DFT results

Formula & Symmetry & measured & Theory & Result \\
\hline
tetragonal scheelite BiVO4 & I41/a & - & SCAN & formation energy -2.07 eV per atom \\
NaBO₂ & R3̄c & a = 11.94, c = 6.49 Å & LDA & lattice constant a 11.720 Å; lattice constant c 6.144 Å \\
CsCuZrS₃ & Cmcm & - & vdW-DF-cx & volume 23.1 Å³ per atom \\
L12 FeNi₃ & - & ordered moment 3.1 μB (single crystal, for Fe, 300 K, atomically ordered, neutron scattering), ordered moment 0.62 μB (Cu3Au type, for Ni, ordered, neutron diffraction) & revPBE+D3 & spin moment of Fe 2.88 μB; spin moment of Ni 0.69 μB \\
Aurivillius-phase SrBi₂Nb₂O₉ & Cmc2₁ & - & LAK & formation energy -2.53 eV per atom \\
Pd₂ZrGa & Fm3̄m & - & vdW-DF-cx & volume 16.3 Å³ per atom \\
Ti₅Ge₃ & P6₃/mcm & formation enthalpy -558.4 kJ/mol, or -0.7234 eV/atom (powder, 298 K, Knudsen effusion mass spectrometry) & PET-MAD (a learned potential that was trained on r²SCAN), at its own relaxed structure and not DFT's & formation energy -0.76 eV per atom \\
A15 Nb₃Au & - & - & optB86b-vdW & net magnetic moment 0.00 μB per atom \\